DFT results

| compound | space group | system | theory | remark | highest Γ-point phonon frequency [cm⁻¹] | lab value |
|---|---|---|---|---|---|---|
| Ca₂Mg₂Au₄AlGa | C222, #21 | (010) in-plane biaxial strain of -3% | r²SCAN | without LO-TO splitting | 344 | - |
| MoIrGe | F4̄3m, #216 | - | HISS+SOC | without LO-TO splitting | 241 | - |
| D022 VAl₃ | I4/mmm, #139 | under uniaxial strain of -1.6% in the [100] direction | GGA-PBEsol | without LO-TO splitting | 400 | - |
| Mg₃GaN | Pm3̄m, #221 | - | r²SCAN | without LO-TO splitting | 513 | - |
| ScTi₂N₃ | Immm, #71 | - | GGA-PBEsol | without LO-TO splitting | 616 | - |
| ZrS₃ | P2₁/m, #11 | under uniaxial strain of +1.5% in the [010] direction | GFN1-xTB (tight binding) | doubtful: it relaxed to a cell whose proportions differ from the given one's by over 8%; without LO-TO splitting | 476 | unstrained ZrS3 (monoclinic ZrS3 type, P21/m): highest zone-centre phonon = 527 cm⁻¹ (Raman spectroscopy) |
| K₅AgO₂S | P4/mmm, #123 | keeping the K₅AuO₂S lattice | r²SCAN | without LO-TO splitting | 566 | - |
| SnCl₂ | C2/m, #12 | - | rVV10 | without LO-TO splitting | 225 | - |